With PET-OMat-S (machine-learned potential), we obtain for Pb2SSe in R-3m a V/N of 28.5 Å³ per atom.
With GGA-PBE, we obtain for Pd2CoRuSi8 in P4mm (+3% biaxial strain in the (001) plane) a V/N of 15.2 Å³ per atom.
Calculations on Mn2IrNi in C2/m with GGA-PBEsol yield a DOS near E_F (about ±0.4 eV) of 1.144 states/eV per atom and a maximum local spin moment of 2.316 Bohr magnetons.
Calculations on sodium bismuth sulfide in R-3m (+3% uniaxial strain along [11-20]) with HSE03 yield a calculated minimum direct band gap of 2.035 eV. In experiments on NaBiS2 (alloy, Fm-3m), the band gap is 1.4 eV (nanostructure, optical absorption).